Calculated properties

GGA-PBE predicts that K2SeO3 (space group P63) has a total magnetic moment per atom of 0.0 μ_B/atom. r2SCAN+rVV10 predicts that LaLi3I6 (space group C2) has a theoretical minimum direct energy gap of 3.54 eV. r2SCAN+rVV10 gives Cr2NbO5F (space group P1) an E_f of -2.7 eV/atom. GGA-PBE predicts that ZnS2 (space group Pa-3) has an average volume per atom of 18 A^3/atom. GGA-PBE predicts that inverse spinel Fe2NiO4 (space group Imma) has a total magnetic moment per atom of 0.3 μ_B/atom. Experimentally, Fe2NiO4 (spinel, Fd-3m) has a saturation moment per atom of 0.329 μB (low temperature). r2SCAN+rVV10 predicts that InSnBr3 (space group R3c) has a total magnetic moment per atom of 0.0 μ_B/atom. HSE predicts that AgLiO2 (space group Imm2) has a theoretical VBM–CBM gap of 2.0 eV. constrained RPA (on r2SCAN's bands without spin) predicts that AgK2F4 (space group P21/c) (bands: r2scan) has a cRPA Hubbard U for the frontier d bands of 2.9 eV, a U/W for the frontier d manifold in the constrained random-phase approximation of 5.52 and an energy needed to transfer an electron from one ion to another, normalized by its orbitals' broadening from hopping of 5.63. the learned potential PET-MAD (on structures that it relaxed and DFT didn't) gives PaCsF6 (space group Cmme) (ion: F, by: vacancy) a F vacancy migration barrier from a machine-learned potential of 0.17 eV. r²SCAN predicts that CaPtZn (space group Pnma) has an average volume per atom of 20 A^3/atom. r²SCAN predicts that Ru2USi2 (space group I4/mmm) has a bulk modulus B of 168 GPa. In experiments on it, the bulk modulus is 190 GPa (powder, 6 K). r²SCAN gives YTiTaO6 (space group Pc) a shear modulus μ of 85 GPa and a modulus of elasticity in tension of 219 GPa. HSE predicts that CsLiWO4 (space group F-43m) has a theoretical minimum direct energy gap of 5.96 eV, a density of 4.24 g/cm³ and a signed distance to the hull of all other phases (positive above) of -31 meV/atom. r2SCAN+U gives VMnO2F4 (space group P1) a theoretical VBM–CBM gap of 1.7 eV. r²SCAN predicts that OsLaSi (space group Pnma) (spin-restricted) has an average volume per atom of 19 A^3/atom. LAK predicts that CaSiP (space group Pnma) has a density of 2.35 g/cm³, a signed distance to the hull of all other phases (positive above) of 193 meV/atom and a N(EF) of 0.18 per eV per atom. r²SCAN gives Rh6GdSb4 (space group P-6m2) a shear modulus μ of 49 GPa and a modulus of elasticity in tension of 134 GPa. r2SCAN+rVV10 predicts that Pb2NaRbSe3 (space group P-1) has a density of 5.70 g/cm³, a signed distance to the hull of all other phases (positive above) of 38 meV/atom and a cohesive energy per atom of 3.23 eV/atom. r²SCAN gives IrRhMn (space group P4/mmm) an average volume per atom of 14 A^3/atom. GGA-PBE predicts that AlNa3P2 (space group Ibam) has a density of 1.91 g/cm³, a signed distance to the hull of all other phases (positive above) of -68 meV/atom and a cohesive energy per atom of 2.81 eV/atom. As measured, it has a density of 1.94 g/cm³ (orthorhombic, calculated from X-ray cell). r²SCAN predicts that Al3NiSc3B2 (space group P-62m) has an E_f of -0.6 eV/atom. HSEsol gives Ba2IBrF2 (space group Pmma) a total magnetic moment per atom of 0.0 μ_B/atom. r²SCAN predicts that GaCo3Mn4C (space group P4/nmm) has a density of 7.49 g/cm³, a cohesive energy per atom of 4.30 eV/atom and a N(EF) of 0.478 per eV per atom. GGA-PBE predicts that Os2KO6 (space group P4/mmm) has a total magnetic moment per atom of 0.0 μ_B/atom.